Computed values

| formula | space group | system | theory | remark | result | experiment |
|---|---|---|---|---|---|---|
| (112̄0) V₂Ru₃In surface | P3̄m1, trigonal | - | DFT (r2SCAN) | - | surface energy σ 2.0 J/m2 | - |
| Ag₁₆BiAl₁₅Te₈Se₂₄ | P1, triclinic | - | HSEsol | - | calculated energy gap including spin-orbit interaction 1.79 eV; volumetric mass density 5.32 g/cm3; formation energy with respect to competing phases 34 meV/atom | - |
| Ta3Rh | Pm-3n | - | DFT (PBEsol) | - | shear modulus 116 GPa; Young's modulus 300 GPa | - |
| Tb₄Pb₂C | I4/mmm, tetragonal | - | DFT (r2SCAN) | - | atomic volume 27 Å^3/atom | - |
| weberite-type La₃TaO₇ | Cmcm, orthorhombic | interstitial copper | DFT (r2SCAN) | - | interstitial copper binding energy -3.36 eV; volume change on inserting one Cu atom 7.6 Å3; change in total magnetization of the cell upon insertion of one Cu atom 1 μB | - |
| CoNiGa₂ | Fm3̄m, cubic | - | DFT (r2SCAN) | - | mean E_vac for a set of vacancies 0.20 eV | - |
| ZnHfF₆ | R3̄, rhombohedral | - | r2SCAN+rVV10 | - | net spin moment 0.0 μB/atom | - |
| In₂V₂O₇ | C2/m, monoclinic | - | DFT (r2SCAN) | - | Li insertion capacity 117 mAh/g | - |
| La₁₁YIn₂₀O₄₈ | F222, orthorhombic | - | hybrid DFT (HSE06) | - | calculated minimum direct energy gap 3.67 eV; calculated energy gap including spin-orbit interaction 3.67 eV; volumetric mass density 6.58 g/cm3; formation energy with respect to competing phases 35 meV/atom | - |
| (1 1 2) Pd₃Cu₃Ga₂ surface | Pmmm, orthorhombic | - | DFT (r2SCAN) | - | workfunction 4.8 eV | - |
| C49 TiSi2 | Cmcm | interstitial Ge | DFT (r2SCAN) | with the framework broken | interstitial germanium binding energy -4.94 eV | - |
| Pb2Ti3O8 | C2/m | - | r2SCAN+rVV10 | - | shear modulus 41 GPa; Young's modulus 107 GPa | - |
| Nd2InTe | R-3m | (10-14) surface | DFT (r2SCAN) | - | workfunction 3.6 eV | - |
| Tl₂Nb₃Se₆ | R32, rhombohedral | - | DFT (r2SCAN) | - | bulk modulus B 54 GPa | - |
| (0 1 0) ScIn₂ surface | Cmmm, orthorhombic | - | DFT (r2SCAN) | - | adsorption energy of intact H₂O (r²SCAN) -0.90 eV | - |
| NaGdO2 | I41/amd | (001) surface, slab: large | the study of adsorption in HSE06 (starting from r2SCAN's structures) | - | HSE06 adsorption energy of CO -0.86 eV | - |
| NaInCl₄ | Pbcn, orthorhombic | neutral indium vacancy, In-rich | r2SCAN+rVV10 | - | defect formation enthalpy ΔHf 7.0 eV | - |
| 2H-TaTe₂ | - | - | rev-vdW-DF2 | the magnetic order is undecided | net spin moment 0.1 μB/atom | - |
| MnP-type NiSi | Pnma | - | revTPSS | - | calculated bandgap 0.0 eV | band gap 0 eV (a metal, no gap) |
| Na₃VO₄ | Pmn2₁, orthorhombic | - | r2SCAN+rVV10 | - | volumetric mass density 2.65 g/cm3; formation energy with respect to competing phases -75 meV/atom; cohesive energy 4.83 eV atom⁻¹ | Na3VO4 (cubic): density 2.722 g/cm³ |
| MnP-type WP | Pnma | - | DFT (r2SCAN) | - | shear modulus 130 GPa; Young's modulus 327 GPa | - |
| Rb₂Sn(OH)₆ | R3̄, rhombohedral | - | hybrid DFT (HSE06) | - | calculated minimum direct energy gap 5.70 eV | - |
| (0 1 1) C₆Te₂F₁₂ surface | P2₁/c, monoclinic | - | band alignment in G0W0 (on r2SCAN's bands) | about 0.4 eV less on a face of like energy | G₀W₀ ionisation potential (IP) 8.14 eV; EA (G0W0, most stable surface) 3.31 eV | - |
| orthorhombic CaTiO3 | Pnma | bands: hse06, direction: fastest, kelvin: 300, field: 100, length: 50 | ensemble Monte Carlo (on r2SCAN's valleys corrected by HSE06) | with imaginary phonons left out, still rising where the simulation ends | electron vd,max 0.92 10⁷ cm/s | - |